DFT results

We ran PBEsol on cubic intermetallic MnRhCoAl [F-43m] and found that its magnetization M is 1.01 μB/atom.
When monoclinic Ag2GeS3 [Cc] (-1.5% biaxial strain in the (001) plane) is calculated with r2SCAN, the conduction-band effective mass is 0.16 mₑ.
We ran SG4 on SrIr2P2 [I4/mmm] (-1.5% uniaxial strain along [110]) and found that its V/N is 18.0 Å^3/atom.
When pyrochlore Gd2Sn2O7 (+5.4% shear strain between [110] and [001]) is calculated with N12, the magnetization M is 1.27 μB/atom.
We ran PET-OMat-S (machine-learned potential) on orthorhombic intermetallic Ti5Tl3 [Cmmm] and found that its bulk modulus K is 94 GPa.
When rhombohedral nickel zirconium tin oxide Ni2ZrSnO6 [R3] (no spin) is calculated with r2SCAN, the a is 5.157 Å, the unit-cell edge length c is 14.27 Å, the mass density is 6.414 g/cm³ and the average nearest-neighbor distance is 2.029 Å.
In the lab, unstrained SiSe2 (bulk chain structure of edge-sharing tetrahedra, Ibam) shows a highest zone-centre phonon of 515 cm⁻¹ (Raman). We ran MACE-MPA-0+D3(BJ) (machine-learned potential) on orthorhombic SiSe2 (+1.5% biaxial strain in the (001) plane) (remark: without LO-TO splitting) and found that its highest phonon wavenumber at q = 0 (without LO–TO splitting) is 453 cm^-1.
We ran PBEsol on monoclinic intermetallic Cu2InGa4 [C2/m] and found that its formation enthalpy is 0.02 eV per atom.
We ran HSE06 on trigonal LaMnSbO6 [P312] (at 9 GPa) and found that its maximum spin magnetic moment on a single atom is 2.716 Bohr magnetons.
When cubic BaSrFeSbO6 [F-43m] is calculated with HSE06, the maximum spin magnetic moment on a single atom is 4.227 Bohr magnetons.
We ran r2SCAN on tetragonal barium zirconium tin oxide BaZrSn2O6 [P4mm] and found that its V/N is 14.3 Å^3/atom.
We ran PET-OMat-S (machine-learned potential) on tetragonal intermetallic Cr2Fe2PtNi3 [I4mm] and found that its frequency of the lowest Γ-point optical mode (negative values denote imaginary frequencies) is 95.36 cm^-1.